Ir2RhAl3 (P-3m1) by LAK (remark: doubtful) -> electronic DOS in a window of about ±0.4 eV centered on the Fermi energy 0.263 states/eV per atom
zinc blende InSb by GGA-PBE -> cell volume per atom 36.6 A^3/atom [experimental value: volume 33.85 Å³/atom (diffraction)]
In2 Lu3 N5 (C2/m), neutral vacancy on the N sublattice (V_N) (site 1 of 3), calculated in a cell of 30 atoms by LDA -> average displacement of first-nearest-neighbor atoms away from the defect site 0.025 Å, greatest distance moved by any host atom 0.122 Å
Al2 As1 P1 (R3m) by PET-OMat-S (machine-learned potential) -> formation energy per atom -0.55 eV atom⁻¹
S3 Ta1 Te1 W1 (P3m1), Cl dopant on a S site (Cl_S) (site 3 of 3), 8.33% Cl-doped by optB88-vdW -> electronic DOS in a window of about ±0.4 eV centered on the Fermi energy 0.301 states/eV per atom
Ti2TaNbO8 (Immm) by GGA-PBE -> magnetic moment 0.10 μB per atom
B1 C1 Cu1 Ru1 (Amm2), (010) slab, 5.3 Å slab by r²SCAN -> electronic DOS in a window of about ±0.2 eV centered on the Fermi energy 0.704 states/eV per atom
Mg1 Se2 Zn1 (P3m1) by GGA-PBEsol -> calculated band gap 1.58 eV
Co1 Ge1 Pt1 Si1 (Pmc2_1), (010) slab, 6.0 Å slab by GGA-PBEsol -> average nearest-neighbour interatomic distance 2.298 Å, slab thickness between the outermost nuclei 4.559 Å, minimum atomic pair distance r_min 2.257 Å
Te2 W1, Sc dopant on a W site (Sc_W) in a sheet, 1 out of 12 by r2SCAN+rVV10 -> calculated occupied-unoccupied gap 0.279 eV
Al1 O4 Ta1 (C2/m), (100) slab, 5.8 Å slab by HSE06@PBE -> ionization potential (IP) 8.93 eV
S1 Se2 Te2 Zn5 (Cm), neutral antisite Se on the Te sublattice (Se_Te) (site 1 of 2), 30-atom supercell, elemental reference states by GGA-PBE (remark: doubtful: it includes the strain energy of another functional's geometry) -> ΔE_f -0.84 eV